First-principles data

r2SCAN+rVV10 run on BaMnOS in Cmcm, no. 63 finished: cell volume per atom = 19.8 A^3/atom
r2SCAN run on BaCrHO2 in Ama2 finished: cell volume per atom = 12.8 A^3/atom
r2SCAN run on LiMgMn3N3 in P21/m, no. 11 finished: cell volume per atom = 12.0 A^3/atom
optB86b-vdW run on Ir2Be in R-3m finished: cell volume per atom = 12.6 A^3/atom
r2SCAN run on Mg3Ni2Sb in Fd-3m, no. 227 finished: cell volume per atom = 16.9 A^3/atom
r2SCAN run on A15 trichromium silicide, NM calculation finished: cell volume per atom = 11.2 A^3/atom [lab value: Cr3Si (Pm-3n): volume = 11.81 Å³/atom (diffraction)]
r2SCAN run on EuIr4B4 in P42/n finished: cell volume per atom = 12.9 A^3/atom [lab value: volume = 12.84 Å³/atom (diffraction)]
r2SCAN run on BaMg2Ir2 in I4/mmm, no. 139 finished: cell volume per atom = 22.1 A^3/atom
PBE run on lithium cobalt arsenate in Pc, no. 7 finished: cell volume per atom = 13.2 A^3/atom
r2SCAN+rVV10 run on K2UTe3 in C2/m, no. 12 finished: cell volume per atom = 37.4 A^3/atom [lab value: volume = 37.38 Å³/atom (diffraction)]
PBE run on Cs3PbI5 in I4/mcm, no spin finished: cell volume per atom = 55.6 A^3/atom
PBE run on Cs2KGaF6 in Fm-3m, no. 225 finished: cell volume per atom = 19.2 A^3/atom
r2SCAN run on Ce6CoSi3 in Immm finished: cell volume per atom = 24.5 A^3/atom
r2SCAN run on B2 VRu finished: cell volume per atom = 13.5 A^3/atom [lab value: volume = 13.37 Å³/atom (diffraction)]
HSE06 run on weberite-type Nd3NbO7 in Cmcm, no. 63 finished: cell volume per atom = 14.3 A^3/atom [lab value: volume = 14.20 Å³/atom (diffraction)]
r2SCAN+U run on manganous oxide in P63mc, no. 186 finished: cell volume per atom = 13.4 A^3/atom [lab value: MnO (Fm-3m): volume = 10.96 Å³/atom (diffraction)]